First-principles data

TiMo5Ge2 [P-4m2, #115]
functional: r²SCAN
lattice constant a: 4.958 Å
lattice constant c: 4.889 Å

IrSn [P-3m1], Na substituting for Sn, 1 in 18
functional: r²SCAN
lattice constant a: 3.986 Å
lattice constant c: 5.652 Å
mean distance from the doped site to its 6 nearest neighbours: 2.861 Å
change in volume per atom: 0.166 %

Ga3Al5N4P4 [Pm, #6]
functional: r²SCAN
lattice constant a: 6.154 Å
lattice constant b: 3.484 Å
lattice constant c: 11.36 Å

CoPt4Ni2Cu [P4mm, #99], Ni-site Pd (PdNi) (site 2 of 2), dopant: Pd, 5.56%
functional: GGA-PBEsol
lattice constant a: 2.689 Å
lattice constant c: 14.44 Å
mean distance from the doped site to its 12 nearest neighbours: 2.672 Å
change in volume per atom: 0.490 %

copper thiophosphate [Pmn21, #31]
functional: r²SCAN
lattice constant a: 7.217 Å
lattice constant b: 6.287 Å
lattice constant c: 6.036 Å
lab value: a = 7.289, b = 6.334, c = 6.083 Å (single crystal, 296 K, single-crystal XRD, on the paper's own axes)

TaPd2 [Immm, #71], Ta-site In (InTa), substituted fraction x = 1/9
functional: r²SCAN
lattice constant a: 2.975 Å
lattice constant b: 3.730 Å
lattice constant c: 8.489 Å
mean distance from the doped site to its 12 nearest neighbours: 2.844 Å
change in volume per atom: 1.073 %

AuTeSe [P2/c]
functional: r²SCAN
lattice constant a: 8.576 Å
lattice constant b: 4.432 Å
lattice constant c: 9.857 Å

Sr2IrPt3Al4 [C222, #21]
functional: r²SCAN
lattice constant a: 6.087 Å
lattice constant b: 6.112 Å
lattice constant c: 10.42 Å

Hf2ZnC [R-3m, #166]
functional: r²SCAN
lattice constant a: 3.262 Å
lattice constant c: 20.83 Å

TaFe4Zn [F-43m, #216], Ta-site Zr (ZrTa), substituted fraction x = 1/4
functional: r²SCAN
lattice constant a: 6.766 Å
mean distance from the doped site to its 16 nearest neighbours: 2.865 Å
change in volume per atom: 1.429 %

La2Pt6PdB [R-3m, #166], Pt-site Ga (GaPt), substituted fraction x = 1/24
functional: r²SCAN
lattice constant a: 5.598 Å
lattice constant c: 20.66 Å
mean distance from the doped site to its nearest neighbour: 2.263 Å
change in volume per atom: -0.124 %

TaWMo2C4 [P3m1, #156], C-site B (BC) (next to 3 Ta and 3 W), substituted fraction x = 1/16
functional: r²SCAN
lattice constant a: 2.945 Å
lattice constant c: 11.39 Å
mean distance from the doped site to its 6 nearest neighbours: 2.244 Å
change in volume per atom: 0.620 %

Li2AgMnCl6 [P1, #1]
functional: r²SCAN
lattice constant a: 6.270 Å
lattice constant b: 6.349 Å
lattice constant c: 6.808 Å

Nb7Pt [R-3m], Pd substituting for Pt, 1 in 4
functional: r²SCAN
lattice constant a: 9.323 Å
lattice constant c: 11.19 Å
mean distance from the doped site to its 14 nearest neighbours: 3.034 Å
change in volume per atom: 0.053 %

Ti8Al2C3N3 [P3m1, #156], N-site O (ON) (site 2 of 3), dopant: O, 16.7%
functional: r²SCAN
lattice constant a: 3.025 Å
lattice constant c: 23.53 Å
mean distance from the doped site to its 6 nearest neighbours: 2.218 Å
change in volume per atom: 0.132 %

TaCoNiSi3 [R3m, #160], Si-site In (InSi) (next to 3 Co and 1 Ni), substituted fraction x = 1/12
functional: r²SCAN
lattice constant a: 3.887 Å
lattice constant c: 19.72 Å
mean distance from the doped site to its 4 nearest neighbours: 2.477 Å
change in volume per atom: 3.255 %

SrIr2Si2 [I4/mmm, #139]
functional: r²SCAN
lattice constant a: 4.129 Å
lattice constant c: 10.47 Å

KSnFBr2 [P21/m, #11]
functional: HSE06+D3
lattice constant a: 7.937 Å
lattice constant b: 4.276 Å
lattice constant c: 8.788 Å
density: 3.958 g/cm³
mean distance to the nearest neighbour: 2.560 Å
β of the conventional cell: 108.8 °

Cd3Hg2Se5 [Cm, #8]
functional: r²SCAN
lattice constant a: 7.531 Å
lattice constant b: 21.76 Å
lattice constant c: 4.355 Å

NiGa3 [P42/mnm, #136]
functional: GGA-PBEsol
lattice constant a: 6.175 Å
lattice constant c: 6.576 Å
density: 7.096 g/cm³
mean distance to the nearest neighbour: 2.363 Å
mean distance from Ni to its 9 nearest neighbours: 2.450 Å

V2MoAu [P4/mmm, #123], Au-site Hg (Hg(Au)), substituted fraction x = 1/8
functional: r²SCAN
lattice constant a: 3.147 Å
lattice constant c: 6.027 Å
mean distance from the doped site to its 14 nearest neighbours: 2.924 Å
change in volume per atom: 0.522 %

Ga3AlAs4 [Cm], Se substituting for As (site 1 of 4), 6.25% Se
functional: r²SCAN
lattice constant a: 14.89 Å
lattice constant b: 4.017 Å
lattice constant c: 6.968 Å
mean distance from the doped site to its 4 nearest neighbours: 2.563 Å
change in volume per atom: 0.943 %

Ag2CuSnSe4 [I-4, #82]
functional: r²SCAN
lattice constant a: 5.962 Å
lattice constant c: 11.47 Å

NaCrSi2O6 [C2/c, #15]
functional: r²SCAN
lattice constant a: 9.589 Å
lattice constant b: 8.708 Å
lattice constant c: 5.278 Å
lab value: a = 9.579, b = 8.722, c = 5.267 Å (single crystal, 297 K, single-crystal X-ray diffraction, on the paper's own axes)